DFT results

r2SCAN meta-GGA run on orthorhombic RbNaCrO₃ in Cmcm finished: net magnetic moment = 0.33 μB/atom
DFT (PBE) run on tetragonal La₂RuAlO₆ in I4/m, (001) in-plane biaxial strain of -0.75% finished: net magnetic moment = 0.10 μB/atom
PW91 run on rhombohedral PdNi₃ in R-3m finished: net magnetic moment = 0.57 μB/atom; vs experimental value: Ni0.75Pd0.25 (alloy, Fm-3m): saturation moment per atom = 0.59 μB
DFT (PBEsol) run on trigonal MoReSe₃Te in P3m1, 6 GPa finished: net magnetic moment = 0.06 μB/atom